According to PET-OMAD-S (machine-learned potential), a sheet of ZrSeTe has an average in-plane Young's modulus of the sheet of 47.51 N/m. According to rSCAN, hexagonal GeSiO4 (space group P63mc, hexagonal) has a calculated VBM–CBM gap of 5.06 eV. At the SevenNet-l3i5 (machine-learned potential) level, tetragonal intermetallic Fe5Co2Pt2Ni (space group P4/mmm, tetragonal) (-2% uniaxial strain along [110]) (remark: doubtful: it relaxed to a cell whose proportions differ from the given one's by over 8%) shows a mean atomic volume of 12.2 Å³ per atom. At the HSE06 hybrid DFT level, a nanosheet of Mg2SiSe6S (-0.75% biaxial strain in its plane) (remark: doubtful: the cells may differ in a second way, such as a distortion that only some of them made, so their differences needn't come from the stated change) shows an E_vac − E_VBM of 6.54 eV. According to SevenNet-0+D3(BJ) (machine-learned potential), CdI2-type SnSe2 (+1.5% biaxial strain in the (0001) plane) has a strain-induced change in total energy of 3.206 meV per atom and a mean in-plane stress (negative in compression) of 1.349 GPa. According to DFT (PBEsol), orthorhombic CoNiSi2 (cobalt nickel silicide) (space group Pmn21, orthorhombic) has a longest Co–X distance (X = first-shell neighbor) of 2.705 angstrom. At the HSE06 hybrid DFT level, a sheet of PbCdBr4 shows a calculated VBM–CBM gap of 4.02 eV. According to DFT (PBE), trigonal SiGe (space group P-3m1, trigonal) (remark: without LO-TO splitting) has a highest-frequency Γ mode without LO–TO splitting of 471 cm⁻¹. Measurements on Si0.5Ge0.5 (diamond-type random alloy, Fd-3m) find a highest zone-centre phonon of 490 cm⁻¹ (film, 300 K, Raman scattering). At the HSE06@PBE level, tetragonal Ba2PbSn3O9 (barium lead tin oxide) (space group P4/mmm, tetragonal) shows a calculated minimum direct band gap of 2.872 eV. At the DFT (PBEsol) level, B2 ScAl (space group Pm-3m, cubic) shows a mean atomic volume of 18.7 Å³ per atom. At the PW91 level, trigonal Cd6S5Se (space group P3m1, trigonal) shows a formation energy of -0.72 eV/atom. According to PBE+D3(BJ), LiGaSe2 (space group P-6m2) has a lowest Γ-point phonon frequency excluding acoustic modes (imaginary reported as negative) of -31.79 cm⁻¹. According to DFT (PBEsol), trigonal Cu6S5Se (space group P3m1, trigonal) has a density of electronic states g(E) within roughly 0.4 eV on either side of the Fermi level of 0.739 states/eV per atom. At the r2SCAN meta-GGA level, tungstenite (WS2) (space group P63/mmc, hexagonal) (remark: doubtful: it includes the strain energy of another functional's geometry) shows a ΔE (vs. R3m phase) of -1.36 meV per atom. According to vdW-DF-C09, TaNb6C7 (space group R-3m) (on the lattice of TaNb6N7) has a density of electronic states g(E) within roughly 0.4 eV on either side of the Fermi level of 0.354 states/eV per atom. According to DFT (PBEsol), orthorhombic Pb2HfTiO6 (lead hafnium titanium oxide) (space group Amm2, orthorhombic) has a mean atomic volume of 13.3 Å³ per atom. According to MACE-MPA-0 (machine-learned potential), monoclinic ZrTi3O8 (zirconium titanium oxide) (space group P2, monoclinic) (+1.6% uniaxial strain along [001]) has a strain-induced change in total energy of 1.993 meV per atom and a tension-positive uniaxial stress of 3.588 GPa. According to PBEsol+D3, monoclinic Sn2SSe3 (space group C2/m, monoclinic) (remark: doubtful) has a m_e* of 0.27 m_0. According to PBE+D3(BJ), monoclinic AlB2N2P (space group Cm, monoclinic) (-0.5% uniaxial strain along [001]) has a mean atomic volume of 12.5 Å³ per atom. At the DFT (PBEsol) level, rhombohedral Ge3Si3N8 (space group R3, rhombohedral) shows a Θ_D (elastic) of 769.3 K. At the PBE+D3(BJ) level, Cs3SbAsCl9 (space group P3m1) shows a mean atomic volume of 31.7 Å³ per atom. According to CHGNet 0.3.0+D3(BJ) (machine-learned potential), monoclinic HfSnSi2O8 (space group Pm, monoclinic) (+3% biaxial strain in the (001) plane) has a mean atomic volume of 10.3 Å³ per atom. At the DFT (PBE) level, In4P2AsSb (space group R3m) shows a mean atomic volume of 29.6 Å³ per atom. At the DFT (PBE) level, tetragonal intermetallic CoCuAl2 (space group P4/mmm, tetragonal) (+3% uniaxial strain along [001], other dimensions held) shows an average nearest-neighbour interatomic distance of 2.526 angstrom, a shortest center-to-vertex distance in the Al coordination polyhedron of 2.490 angstrom and a longest Al–X distance (X = first-shell neighbor) of 3.332 angstrom. At the DFT (PBEsol) level, C40 NbSi2 (space group P6422) shows a mean atomic volume of 14.4 Å³ per atom. In the lab, it shows a volume of 14.60 Å³/atom (diffraction). According to GFN1-xTB (tight binding), rhombohedral PbSi5N8 (space group R-3m, rhombohedral) has a mean atomic volume of 9.8 Å³ per atom. At the DFT (PBEsol) level, orthorhombic MgGaAlO4 (magnesium gallium aluminum oxide) (space group Imma, orthorhombic) (-1.5% biaxial strain in the (001) plane) shows a longest Al–X distance (X = first-shell neighbor) of 1.934 angstrom and a strain along the (001) plane normal of 1.755 %. At the DFT-LDA level, monoclinic ZrGeSi2O8 (space group P2/m, monoclinic) (+2% biaxial strain in the (100) plane, other dimensions held) shows an orientationally averaged effective hole mass (harmonic average) of 1.712 m_0. At the DFT (PBEsol) level, hexagonal intermetallic Ca2Sn (space group P63/mmc, hexagonal) shows a formation energy of -0.69 eV/atom. According to r2SCAN meta-GGA, orthorhombic Ge2Si (space group Imma, orthorhombic) (+1.5% shear strain between [001] and [100]) has an orientationally averaged effective hole mass (harmonic average) of 0.131 m_0, a strain-induced change in total energy of 1.096 meV per atom and a shear stress σ_s of 1.094 GPa. According to DFT (PBE), rhombohedral NaSbSeTe (space group R3m, rhombohedral) has a mean atomic volume of 29.3 Å³ per atom. At the LAK level, rhombohedral In3AlO6 (indium aluminum oxide) (space group R3, rhombohedral) (+0.8% biaxial strain in the (0001) plane) shows a calculated minimum direct band gap of 2.938 eV.